1. ZnSe: DFT-PBE volume 23.5 Å³ per atom; vs lab value: volume = 22.76 Å³/atom (diffraction)
2. Zn2HgCd3Se6 (P3m1, No. 156): optB88-vdW volume 27.9 Å³ per atom
3. TaLi2AsO6 (R-3, No. 148): DFT-PBEsol volume 9.5 Å³ per atom
4. FeRbBr4 (P4/mmm, No. 123): DFT-PBEsol volume 34.0 Å³ per atom